First-principles data

At the r2SCAN level, tetragonal Ti2PbSrO6 (No. 123) shows a cell volume per atom of 12 Å³/atom.
According to LDA, cubic perovskite lead metastannate has a cell volume per atom of 13 Å³/atom. In the lab, PbSnO3 (Fd-3m) shows a volume of 15.39 Å³/atom (diffraction).
At the PBEsol level, rhombohedral Ru4GeSi3 (No. 146) (-3% (0001) biaxial strain) shows a cell volume per atom of 13 Å³/atom.
At the PBEsol level, rhombohedral SbGa3P4 (No. 160) shows a cell volume per atom of 22 Å³/atom.
According to PBEsol, MoCrAl (I4mm) has a cell volume per atom of 14 Å³/atom.
According to optB88-vdW, trigonal SnHfS4 (No. 164) (+1.6% (0001) biaxial strain) has a cell volume per atom of 23 Å³/atom.
According to r2SCAN, wurtzite InAs (P63mc) has a cell volume per atom of 28 Å³/atom. In the lab, InAs (F-43m) shows a volume of 27.79 Å³/atom (diffraction).
According to PBEsol, tetragonal Cu5Ag2Mn3 (No. 123) (+0.8% (001) biaxial strain) has a cell volume per atom of 13 Å³/atom.
At the PBE level, Si2GeC (P-4m2) (-0.8% uniaxial strain along [110]) shows a cell volume per atom of 15 Å³/atom.
At the PBE+D4 level, tetragonal In2CaSi2 (No. 99) (+1% [001] uniaxial strain) shows a cell volume per atom of 27 Å³/atom.
According to PBEsol, monoclinic MnCr3Se4 (No. 10) has a cell volume per atom of 16 Å³/atom.
At the GFN1-xTB (tight binding) level, AgI (F-43m) (started as I-4m2) shows a cell volume per atom of 36 Å³/atom. As measured, it has a volume of 34.31 Å³/atom (diffraction).
According to r2SCAN, LiNa2CuSe2 (P-6m2) (-0.5% biaxial strain in the (0001) plane) has a cell volume per atom of 20 Å³/atom.
According to PBEsol, rhombohedral Al2PAs (No. 160) has a cell volume per atom of 22 Å³/atom.
According to CHGNet 0.3.0 (machine-learned potential), orthorhombic GeSiO4 (No. 65) has a cell volume per atom of 9 Å³/atom.
According to r2SCAN+D4, chalcopyrite magnesium silicon nitride has a cell volume per atom of 10 Å³/atom.
According to PET-OMat-S (machine-learned potential), cubic PZO (No. 221) (at p = 20 GPa) has a cell volume per atom of 13 Å³/atom. As measured, PbZrO3 (Pbam) at ambient pressure has a volume of 14.25 Å³/atom (300 K, diffraction).
At the PET-OMat-S (machine-learned potential) level, sarcopside-type Ni3P2O8 (+2% [010] uniaxial strain) shows a cell volume per atom of 11 Å³/atom. In the lab, unstrained Ni3P2O8 (P21/c) shows a volume of 10.65 Å³/atom (diffraction).
According to PET-OMAD-S (machine-learned potential), tetragonal PbSnGe2 (No. 115) (-2% [001] uniaxial strain) has a cell volume per atom of 30 Å³/atom.
According to LDA, sphalerite zinc(II) selenide has a cell volume per atom of 21 Å³/atom. Experimentally, ZnSe (F-43m) has a volume of 22.55 Å³/atom (diffraction).
According to PBE, tetragonal CdSbAlS4 (No. 82) (at p = 1.5 GPa) has a cell volume per atom of 25 Å³/atom.
At the SevenNet-0 (machine-learned potential) level, Sn2ZrTiO6 (Fm-3m) shows a cell volume per atom of 13 Å³/atom.
At the LDA level, Pb3HgSnS5 (I4mm) shows a cell volume per atom of 23 Å³/atom.
According to PET-OMat-S (machine-learned potential), hexagonal Al7Ni (No. 187) has a cell volume per atom of 15 Å³/atom.
At the LDA level, tetragonal PTO (No. 99) (+1.6% (110) biaxial strain) shows a cell volume per atom of 12 Å³/atom. Experimentally, unstrained PbTiO3 (P4mm) has a volume of 12.66 Å³/atom (90 K, diffraction).
According to SevenNet-0 (machine-learned potential), wurtzite indium(III) antimonide (No. 186) (initialized in the wurtzite phase) has a cell volume per atom of 37 Å³/atom. As measured, InSb (F-43m) has a volume of 34.12 Å³/atom (diffraction).
According to r2SCAN, cubic ZnMn (No. 221) (remark: doubtful) has a cell volume per atom of 14 Å³/atom. Measurements on ZnMn (Pm-3m) find a volume of 14.47 Å³/atom (diffraction).
At the PET-OMat-S (machine-learned potential) level, B20 manganese monosilicide (No. 198) (-1.5% (001) biaxial strain) shows a cell volume per atom of 11 Å³/atom. As measured, unstrained MnSi (P213) has a volume of 11.82 Å³/atom (diffraction).
According to PBE+D3, trigonal Al2AsSb (No. 156) (-1% [1-100] uniaxial strain) has a cell volume per atom of 27 Å³/atom.
At the PET-OMat-S (machine-learned potential) level, RuCu4 (R-3m) shows a cell volume per atom of 12 Å³/atom.
According to rigid-ion Morse (force field), rhombohedral ZnMgO2 (No. 166) (+1% (0001) biaxial strain) has a cell volume per atom of 9 Å³/atom.
At the LDA level, trigonal CuNaCl2 (No. 156) shows a cell volume per atom of 22 Å³/atom.